We ran r2SCAN+D3(BJ) on Te₂Se (space group R3m, No. 160) (under 1 GPa) and found that its calculated smallest direct gap is 0.764 eV.

We ran TPSSh on zinc-blende HgSe (space group F-43m) (+2% biaxial strain in the (110) plane, other dimensions held) and found that its mean in-plane stress σ∥ (positive = tensile) is 1.913 GPa.

When MnCdSe₂ (space group R3̄m, No. 166) (using the MnHgSe₂ cell parameters) is calculated with r2SCAN meta-GGA, the calculated bandgap energy is 0.00 eV.

When TaCu₂ (space group P6/mmm, No. 191) is calculated with MACE-MPA-0 (machine-learned potential), the shear modulus (VRH average) is 67.34 GPa, the Hill Young's modulus EH is 180.8 GPa, the C11 is 309.3 GPa, the C12 is 136.2 GPa, the C13 is 130.5 GPa and the C33 is 307.1 GPa.

We ran HSE06 hybrid DFT on Ni₂Cd₃ (space group P3̄m1, No. 164) and found that its volume is 17.5 Å³/atom.

We ran LAK on L21 Co₂FeSi and found that its magnetic moment is 1.50 μB per atom. When it is measured, the saturation moment per atom is 1.5 μB (Heusler L2_1, low temperature magnetometry).

We ran revTPSS on La₂AsBi (space group R3̄m, No. 166) and found that its N(E) within ~0.2 eV of EF is 0.183 states/eV per atom and its ⟨vF⟩ is 4.781 10⁵ m/s.

When CaZnF₅ (space group C2/c, No. 15) is calculated with PET-MAD-S 1.6 (machine-learned potential), the shear modulus (VRH average) is 28.43 GPa, the Hill Young's modulus EH is 75.47 GPa, the νH is 0.327, the polycrystalline longitudinal sound velocity is 5.751 km s⁻¹, the transverse acoustic velocity vT in polycrystalline form is 2.914 km s⁻¹ and the Debye temperature from elastic constants is 401.6 K.

When LuPdAs (space group Pnma, No. 62) is calculated with r2SCAN meta-GGA, the volume is 18.3 Å³/atom.

We ran r2SCAN meta-GGA on AlBAsSb (space group Pmm2) (+1% biaxial strain in the (001) plane, other dimensions held) and found that its calculated bandgap energy is 0.00 eV.

When ZrSnO₄ (space group I4̄m2, No. 119) (+2.4% biaxial strain parallel to (001)) is calculated with DFT (PBEsol), the strain-induced change in total energy is 11.25 meV per atom and the mean in-plane stress σ∥ (positive = tensile) is 5.429 GPa.

When ordered RbAgSe₀.₅Te₀.₅ (space group P6̄m2, No. 187) is calculated with r2SCAN meta-GGA, the volume is 32.1 Å³/atom.

We ran r2SCAN meta-GGA on Ca₄Nb₂O₉ (space group P6₃/m, No. 176) (remark: without LO-TO splitting) and found that its highest-frequency Γ mode without LO–TO splitting is 811 cm⁻¹.

When Ba₂Sr₂P₂O (space group I4/mmm, No. 139) is calculated with r2SCAN meta-GGA, the lowest optical phonon frequency at Γ (imaginary shown as negative) is 55.32 cm⁻¹.

When 2H-ScCuO₂ (space group P6₃/mmc, No. 194) (under 2.5 GPa) is calculated with DFT-LDA, the volume is 12.0 Å³/atom. In the lab, ScCuO2 (P63/mmc) at ambient pressure shows a volume of 12.78 Å³/atom (200 K, diffraction).

We ran r2SCAN+D3(BJ) on Se₄O₉ (space group R3̄, No. 148) (-1% biaxial strain parallel to (0001)) (remark: without LO-TO splitting) and found that its highest-frequency Γ mode without LO–TO splitting is 831 cm⁻¹.